Calculated properties

With r2SCAN meta-GGA, we obtain for alpha-lithium metaborate a mean atomic volume of 9.2 Å³ per atom. When it is measured, the volume is 9.26 Å³/atom (diffraction).
With r²SCAN+rVV10, we obtain for Cl4 Li1 Tl1 in I-4, tetragonal a frequency of the lowest-lying optic mode at the zone centre of 56 cm-1, a max. Gamma-point phonon frequency (incl. LO/TO splitting) of 394 cm-1 and a mean polar phonon frequency of 76 cm-1.